Computed values

* ordered Al0.5Ga1.5O3 (Cm): HSE06@PBE calculated energy band gap 4.2 eV [experimental value: Al0.5Ga1.5O3 (alloy, monoclinic beta, C2/m): band gap 5.15 eV (film, XPS energy loss onset)]
* ordered Ga0.25Al0.75N (P-43m), +3.6% shear deformation between [001] and [110]: GW (G0W0@PBEsol) calculated energy band gap 4.6 eV [experimental value: Ga0.25Al0.75N (alloy, wurtzite, P63mc): band gap 5.25 eV (film, 300 K, deep-UV photoluminescence)]